According to CHGNet 0.3.0+D3(BJ) (machine-learned potential), BiSbGeO<sub>5</sub> in Cm (+1.6% [001] uniaxial strain) has a strain energy of 0.953 meV atom⁻¹ and a tension-positive uniaxial stress of 1.351 GPa. At the PET-OMat-S (machine-learned potential) level, La2Cu2Sn in Immm shows a lowest zone-centre optic mode frequency (negative when imaginary) of 61.80 1/cm. According to HSE06, La<sub>2</sub>Ge<sub>2</sub>S in R-3m (remark: without LO-TO splitting) has a highest optical phonon frequency at Γ of 226 1/cm. According to DSH, AgBa2ReO6 in Fm-3m has a calculated minimum direct energy gap of 3.105 eV. According to PBEsol, cadmium aluminum telluride (Cd<sub>3</sub>Al<sub>2</sub>Te<sub>6</sub>) in R3 (constrained to the Zn<sub>3</sub>Al<sub>2</sub>Te<sub>6</sub> lattice) has a lowest zone-centre optic mode frequency (negative when imaginary) of 24.94 1/cm, an orientationally averaged electronic relative permittivity ε<sub>r</sub>,∞ of 8.956, a mean long-wavelength refractive index of 2.993 and an optical anisotropy Δn (n<sub>e</sub> − n<sub>o</sub>) of 0.165. At the PET-MAD-S 1.6 (machine-learned potential) level, CaZnSi<sub>2</sub>N<sub>4</sub> in I-4 shows a mean atomic volume of 11.3 A^3/atom. According to GLLB-SC, GaAl2Sb3 in P3m1 (at 4 GPa) has a calculated band gap E<sub>g</sub> of 1.30 eV. According to PBEsol, ordered MoSi<sub>0.5</sub>Ge<sub>0.5</sub> in Cmmm has a mean atomic volume of 14.7 A^3/atom. According to HSE06, TiPt2Cu in I4/mmm has a mean atomic volume of 14.2 A^3/atom. At the optB88-vdW level, HgIn2Te2Se2 in P2 shows a mean atomic volume of 33.8 A^3/atom. According to r²SCAN, Ag<sub>2</sub>HgSnS<sub>2</sub>Se<sub>2</sub> in Fmm2 (-2.4% (001) biaxial strain) (remark: without LO-TO splitting) has a highest optical phonon frequency at Γ of 324 1/cm. According to AM05, L13 Pt<sub>3</sub>Cu has a calculated band gap E<sub>g</sub> of 0.00 eV. According to r²SCAN, MgSnBr6 in R-3 (-1.5% biaxial strain in the (0001) plane) has a lattice constant a of 6.550 Å, a c-axis length of 18.28 Å, a mass per unit volume of 4.566 g/cc, an avg. NN distance r<sub>NN</sub> of 2.644 Å, a shortest Sn–X distance (X in the first shell) of 2.637 Å and a maximum first-shell Sn–neighbour separation r<sub>max</sub> of 2.637 Å. At the r²SCAN level, CaZnOS (calcium zinc oxysulfide) in P6<sub>3</sub>mc shows a total (electronic + ionic) dielectric constant of 10.3. According to r²SCAN, FePt3B2 in Fmm2 has a mass per unit volume of 15.62 g/cc, an avg. NN distance r<sub>NN</sub> of 2.315 Å, a lattice constant a of 4.908 Å, a cell parameter along the b axis of 7.751 Å, a c-axis length of 7.408 Å and an average Pt-site bond length (15 nearest neighbors) of 2.727 Å. According to r²SCAN, SnS<sub>2</sub> (tin disulfide) in Fd-3m (remark: without LO-TO splitting) has a highest optical phonon frequency at Γ of 322 1/cm. Experimentally, SnS2 (P-3m1) has a highest zone-centre phonon of 339 cm⁻¹ (single crystal, room-temperature far-infrared reflectivity). According to OFR2, MgCuP in P63mc has a direction-averaged hole mass m<sub>h</sub> (harmonic mean) of 0.262 mₑ and a structural energy difference relative to the F-43m form of -19.60 meV atom⁻¹. According to PBEsol, elpasolite cesium silver bismuth bromide (+1% (001) biaxial strain) has a strain energy of 0.958 meV atom⁻¹ and an average in-plane stress (tensile positive) of 0.456 GPa. According to SG4, WP<sub>2</sub> (tungsten diphosphide) in C2/m has a mean atomic volume of 14.3 A^3/atom. In experiments on it, the volume is 14.60 Å³/atom (diffraction). According to r²SCAN, the Pd-Ni-Al compound PdNi<sub>2</sub>Al in P4/mmm has a density of electronic states g(E) within roughly 0.2 eV on either side of the Fermi level of 0.607 states/eV per atom, a mean Fermi velocity ⟨v<sub>F</sub>⟩ of 3.235 10⁵ m/s, a near-E<sub>F</sub> spin polarization of -65.18 % and a largest atomic spin magnetic moment of 0.448 μB. According to PBEsol, the Ta-Ru compound Ta<sub>3</sub>Ru in Immm has a room-temperature resistivity of 12.1 μΩ-cm. According to PBEsol+DMFT, the Pt-Rh compound Pt<sub>3</sub>Rh in Pm-3m has a maximum PM-phase persistent d-shell moment of 0.259 μB, a maximum short-time (τ = 0) d-shell moment of 1.302 μB and a quasiparticle mass enhancement of 1.105. According to r2SCAN+D3(BJ), skippenite (Bi<sub>2</sub>Se<sub>2</sub>Te) in R-3m (+3.6% shear deformation between [1-100] and [11-20]) has a lowest zone-centre optic mode frequency (negative when imaginary) of 40.56 1/cm. At the PBEsol level, Hf<sub>2</sub>Ti<sub>2</sub>CN in Pm (remark: without LO-TO splitting) shows a highest optical phonon frequency at Γ of 653 1/cm. According to r²SCAN, the La-Cu-Ga compound LaCuGa<sub>6</sub> in P4/mmm has a room-temperature resistivity of 18.5 μΩ-cm. At the PET-OMAD-S (machine-learned potential) level, ordered Ta<sub>1.5</sub>Nb<sub>0.5</sub>TiC<sub>3</sub> in P3m1 shows a lowest zone-centre optic mode frequency (negative when imaginary) of 72.50 1/cm. According to SCAN, Ti3Al5 in Pmmm has a density of electronic states g(E) within roughly 0.2 eV on either side of the Fermi level of 0.534 states/eV per atom. According to LDA, RbKCa2Sb2 in P4mm has a calculated minimum direct energy gap of 1.492 eV. At the r²SCAN level, MoIr3 in P63/mmc shows a phonon-limited in-plane resistivity ρ<sub>ab</sub> at 300 K of 15.07 μΩ-cm, a ρ<sub>ph</sub>(300 K) along c of 14.59 μΩ-cm, an EPC constant λ of 0.409 and an electron mean free path λ (300 K) of 7.282 nm. According to r²SCAN, the Ag-Al compound AgAl in I4<sub>1</sub>/amd has a ρλ along the c-axis of 9.277 10⁻¹⁶ Ω m². At the PET-OMAD-S+D3(BJ) (machine-learned potential) level, ordered Mg<sub>0.5</sub>Zn<sub>0.5</sub>Te in P-4m2 (-1.5% (001) biaxial strain) shows a mean atomic volume of 29.1 A^3/atom. According to PET-MAD-S 1.6 (machine-learned potential), B2 cobalt aluminide (+2.4% shear deformation between [110] and [001]) (remark: without LO-TO splitting) has a highest optical phonon frequency at Γ of 371 1/cm.